{"compound": "cubic lanthanum iron antimonide (LaFe4Sb12)", "space_group": "Im-3", "method": "AM05", "elastic stiffness constant C33 [GPa]": 214, "elastic stiffness constant C44 [GPa]": 48.6, "elastic stiffness constant C66 [GPa]": 48.6}
{"compound": "rock-salt potassium chloride", "method": "revPBE", "elastic stiffness constant C33 [GPa]": 26.7, "elastic stiffness constant C44 [GPa]": 6.6, "elastic stiffness constant C66 [GPa]": 6.6, "experiment": "C44 = 6.3 GPa (cubic, single crystal)"}
{"compound": "YbTe", "space_group": "Fm-3m", "method": "r2SCANh", "elastic stiffness constant C33 [GPa]": 103, "elastic stiffness constant C44 [GPa]": 21.9, "elastic stiffness constant C66 [GPa]": 21.9}
{"compound": "chalcopyrite CuGaSe2", "space_group": "I-42d", "method": "rVV10", "elastic stiffness constant C33 [GPa]": 80.8, "elastic stiffness constant C44 [GPa]": 36.7, "elastic stiffness constant C66 [GPa]": 37.1}
{"compound": "monoclinic cerium(III) phosphate", "space_group": "P2_1/c", "method": "HSE06+D3", "elastic stiffness constant C33 [GPa]": 201, "elastic stiffness constant C44 [GPa]": 54.3, "elastic stiffness constant C66 [GPa]": 49.1}
{"compound": "Ca3Cr2Si3O12 garnet", "method": "PBE", "elastic stiffness constant C33 [GPa]": 274, "elastic stiffness constant C44 [GPa]": 76.8, "elastic stiffness constant C66 [GPa]": 76.8, "experiment": "C44 = 84 GPa (uvarovite, garnet, single crystal, 298 K)"}
{"compound": "zircon-type holmium orthophosphate", "method": "revPBE", "elastic stiffness constant C33 [GPa]": 343, "elastic stiffness constant C44 [GPa]": 68.0, "elastic stiffness constant C66 [GPa]": 19.7}
{"compound": "BaMgF4", "space_group": "Cmc21", "method": "r2SCAN0", "elastic stiffness constant C33 [GPa]": 105, "elastic stiffness constant C44 [GPa]": 26.6, "elastic stiffness constant C66 [GPa]": 34.2}
{"compound": "monoclinic manganese(II) tungstate", "space_group": "P2/c", "method": "optB88-vdW", "elastic stiffness constant C33 [GPa]": 266, "elastic stiffness constant C44 [GPa]": 67.5, "elastic stiffness constant C66 [GPa]": 41.9}
{"compound": "orthorhombic molybdenum borocarbide", "space_group": "Cmcm", "method": "r2SCAN", "elastic stiffness constant C33 [GPa]": 587, "elastic stiffness constant C44 [GPa]": 178, "elastic stiffness constant C66 [GPa]": 183}
{"compound": "hexagonal calcium fluoride phosphate", "space_group": "P6_3/m", "method": "r2SCANh", "elastic stiffness constant C33 [GPa]": 196, "elastic stiffness constant C44 [GPa]": 36.3, "elastic stiffness constant C66 [GPa]": 52.4, "experiment": "C33 = 177 GPa (fluorapatite, 298 K), C44 = 41.5 GPa (fluorapatite, sonic velocity), C66 = 49.5 GPa (fluorapatite, single crystal, 298 K, natural crystal, ultrasonic pulse superposition)"}
{"compound": "eitelite Na2Mg(CO3)2", "method": "r2SCAN", "elastic stiffness constant C33 [GPa]": 110, "elastic stiffness constant C44 [GPa]": 26.4, "elastic stiffness constant C66 [GPa]": 69.6}
{"compound": "hcp Ho", "space_group": "P63/mmc", "method": "MS2", "elastic stiffness constant C33 [GPa]": 92.3, "elastic stiffness constant C44 [GPa]": 28.8, "elastic stiffness constant C66 [GPa]": 28.9, "experiment": "C33 = 80.15 GPa (α, hcp, single crystal, 300 K, adiabatic), C44 = 25.9 GPa (295 K, measured values compiled by Hearmon)"}
{"compound": "CoP3", "space_group": "Im-3", "method": "LDA", "elastic stiffness constant C33 [GPa]": 361, "elastic stiffness constant C44 [GPa]": 121, "elastic stiffness constant C66 [GPa]": 121}
{"compound": "zinc-blende indium(III) antimonide", "method": "LAK", "elastic stiffness constant C33 [GPa]": 56.6, "elastic stiffness constant C44 [GPa]": 29.0, "elastic stiffness constant C66 [GPa]": 29.0, "experiment": "C44 = 30.2 GPa (cubic ZnS structure)"}
{"compound": "rutile ZnF2", "space_group": "P42/mnm", "method": "vdW-DF-cx", "elastic stiffness constant C33 [GPa]": 190, "elastic stiffness constant C44 [GPa]": 34.4, "elastic stiffness constant C66 [GPa]": 80.0, "experiment": "C33 = 192.2 GPa, C44 = 39.5 GPa, C66 = 80.7 GPa"}
{"compound": "HgTe", "space_group": "F-43m", "method": "r2SCAN+D3", "elastic stiffness constant C33 [GPa]": 52.4, "elastic stiffness constant C44 [GPa]": 20.4, "elastic stiffness constant C66 [GPa]": 20.4, "experiment": "C44 = 21.1 GPa (zinc blende, 300 K)"}
{"compound": "rhombohedral CuSiO3·H2O", "space_group": "R-3", "method": "HSE06", "elastic stiffness constant C33 [GPa]": 176, "elastic stiffness constant C44 [GPa]": 45.4, "elastic stiffness constant C66 [GPa]": 43.5}
{"compound": "L12 ZrRh3", "space_group": "Pm-3m", "method": "OFR2", "elastic stiffness constant C33 [GPa]": 352, "elastic stiffness constant C44 [GPa]": 155, "elastic stiffness constant C66 [GPa]": 155}
{"compound": "hexagonal CrH", "space_group": "P63/mmc", "method": "rVV10", "elastic stiffness constant C33 [GPa]": 458, "elastic stiffness constant C44 [GPa]": 186, "elastic stiffness constant C66 [GPa]": 132}
{"compound": "chalcopyrite copper aluminum sulfide", "method": "r2SCANh", "elastic stiffness constant C33 [GPa]": 123, "elastic stiffness constant C44 [GPa]": 52.8, "elastic stiffness constant C66 [GPa]": 51.9}
{"compound": "sapphire (aluminum oxide)", "method": "HSE06", "elastic stiffness constant C33 [GPa]": 503, "elastic stiffness constant C44 [GPa]": 149, "elastic stiffness constant C66 [GPa]": 167, "experiment": "C33 = 498.1 GPa (single crystal, 300 K), C44 = 141 GPa (corundum, single crystal, 298 K), C66 = 168 GPa (sapphire, single crystal)"}
{"compound": "skutterudite cobalt triantimonide", "method": "BLYP", "elastic stiffness constant C33 [GPa]": 148, "elastic stiffness constant C44 [GPa]": 44.1, "elastic stiffness constant C66 [GPa]": 44.1}
{"compound": "rhombohedral cobalt(II) carbonate", "space_group": "R-3c", "method": "vdW-DF3-opt2", "elastic stiffness constant C33 [GPa]": 158, "elastic stiffness constant C44 [GPa]": 52.3, "elastic stiffness constant C66 [GPa]": 66.7}